First-principles data

HSE06 run on B6MoV2 in P6/mmm, No. 191, W_V, 1 in 6 finished: mean density of states in a window of roughly ±0.4 eV centred on EF = 0.312 states/eV per atom
WC run on D019 MoCo3 in P63/mmc, (0001) surface, 6.0 Å film finished: mean density of states in a window of roughly ±0.2 eV centred on EF = 1.040 states/eV per atom, spin polarization ratio near the Fermi energy = -46.01 %, maximum atom-resolved spin moment = 0.779 μB
HSE06 run on Ba2CuO7Si2 in P-421m, No. 113, S_O (site 1 of 3), 1 in 28 finished: ΔE_sub = 4.36 eV
GGA-PBEsol run on CoSnU in P-62m, No. 189 finished: net magnetization = 0.63 μB/atom [lab value: saturation moment per atom 0.4033 μB]
PET-OMAD-S (machine-learned potential) run on LaY2ScIn4 in R-3m, neutral Sc vacancy, 32-atom cell, from the pure elements finished: formation energy = 1.47 eV
HSE06+D3(BJ) run on NbOBr3 in P-421m, neutral Br vacancy (1-fold site), 40-atom cell finished: theoretical largest spacing between adjacent energy levels near the Fermi level = 1.595 eV, theoretical energy of the lowest unoccupied state relative to the highest occupied state = 1.225 eV, net spin magnetisation per cell = 1 μB, maximum atom-resolved spin moment = 0.282 μB
DD-r2SCANH run on Rb2Se4SrZn2 in C2/m, No. 12 finished: theoretical energy gap = 3.27 eV
r2SCAN+D3(BJ)+SOC run on S2Ti in I41/amd, No. 141, Mo_Ti, 1 in 8 (remark: doubtful) finished: ΔE_sub = 2.83 eV
GGA-PBEsol run on BaCu4Se3 in Cmcm, No. 63, Cl_Se (6-fold site), 1 in 12 finished: mean density of states in a window of roughly ±0.4 eV centred on EF = 0.159 states/eV per atom
rVV10 run on ordered W0.5Mo0.5S0.5Se1.5 in P21/m, No. 11 finished: formation energy = -0.63 eV/atom
r2SCAN+SOC run on BiO8Sc2W in Cmmm, No. 65, V_Sc[0], 24-atom cell, from the pure elements finished: formation energy = 13.16 eV
r²SCAN run on CoNi2Si5V(100) in Imm2, No. 44, 7.6 Å film finished: work function Φ = 4.75 eV
GGA-PBEsol run on Ca2CdPt2(010) in Immm, No. 71, 11.6 Å film finished: mean density of states in a window of roughly ±0.2 eV centred on EF = 0.371 states/eV per atom
rVV10 run on InSSbTe2 in P1, No. 1, V_Te[0] (site 2 of 4), 30-atom cell finished: theoretical largest spacing between adjacent energy levels near the Fermi level = 0.264 eV, theoretical energy of the lowest unoccupied state relative to the highest occupied state = 0.264 eV
HSE06 run on YNb2Ru3 in P4/mmm, (110) surface, 6.7 Å film finished: theoretical energy gap = 0.00 eV
GW (G₀W₀@r2SCAN) run on B7Mg in Imma, No. 74 finished: theoretical largest spacing between adjacent energy levels near the Fermi level = 2.101 eV, theoretical energy of the lowest unoccupied state relative to the highest occupied state = 2.101 eV [lab value: band gap 1.9 eV (single crystal, UV-vis spectroscopy)]
r²SCAN run on Sc2Y3(001) in C2/c, No. 15, 8.3 Å film finished: work function Φ = 3.16 eV
r2SCAN+D3(BJ) run on HfZr2S3Se3 in R3 finished: theoretical minimum direct band gap = 1.605 eV
MACE-MPA-0 (machine-learned potential) run on GaO3Sc in C2/c, No. 15 finished: bulk modulus K = 150 GPa
r²SCAN run on RuZr5 in P4/mmm, No. 123, V_Ru[0], 24-atom cell finished: mean outward relaxation of the nearest neighbours around the defect = -0.025 Å, largest displacement magnitude among host-lattice atoms = 0.048 Å
WC run on FeMnNi6 in P4/mmm, No. 123, Co_Ni (site 5 of 5), 4.17% Co finished: mean density of states in a window of roughly ±0.4 eV centred on EF = 0.894 states/eV per atom, spin polarization ratio near the Fermi energy = -14.72 %, net spin magnetisation per cell = 38.82 μB, maximum atom-resolved spin moment = 3.045 μB
r²SCAN run on ZrMn2Pd9 in P4/mmm, neutral Mn-on-Pd antisite (site 2 of 4), 24-atom cell finished: mean density of states in a window of roughly ±0.4 eV centred on EF = 0.480 states/eV per atom, spin polarization ratio near the Fermi energy = 6.58 %, net spin magnetisation per cell = 22.76 μB, maximum atom-resolved spin moment = 4.143 μB
sX-LDA run on ordered Hf0.6Zr0.4S0.8Se1.2 in Cm, No. 8, ultrathin sheet, 1 layer (remark: doubtful) finished: VBM depth below vacuum = 6.42 eV
LDA run on Ru6CoCuAl8 in P4/mmm, neutral Ru vacancy (site 1 of 4), 32-atom cell finished: mean density of states in a window of roughly ±0.4 eV centred on EF = 0.596 states/eV per atom
N12 run on Sc2Se3(001) in Fddd, No. 70, 17.1 Å film finished: electron affinity χ = 4.15 eV
r²SCAN run on MgNZr6 in P-1, No. 2, Ti_Zr (14-fold site), 1 in 18 finished: mean density of states in a window of roughly ±0.4 eV centred on EF = 0.883 states/eV per atom
LDA run on AuInSr(010) in Pnma, No. 62, 4.7 Å film (remark: doubtful: it includes the strain energy of another functional's geometry) finished: surface energy σ = 1.01 J/m^2
r2SCAN+rVV10 run on TaPd9Ga2 in P4/mmm, Al substituting for Ga, 1 in 8 finished: mean density of states in a window of roughly ±0.4 eV centred on EF = 0.425 states/eV per atom
WC run on In3Ti5 in Cmmm, No. 65 finished: mean density of states in a window of roughly ±0.4 eV centred on EF = 1.248 states/eV per atom
r²SCAN run on CoMgO3(0001) in R-3, No. 148, 4.5 Å film finished: surface energy σ = 1.22 J/m^2
LDA run on Y4O in Pm-3m finished: mean density of states in a window of roughly ±0.4 eV centred on EF = 1.180 states/eV per atom
rSCAN run on La2Ti2SiO9 in C2/m, Bi substituting for Ti (site 1 of 2), 1 in 4 (remark: doubtful) finished: net spin magnetisation per cell = 0.500 μB, maximum atom-resolved spin moment = 0.097 μB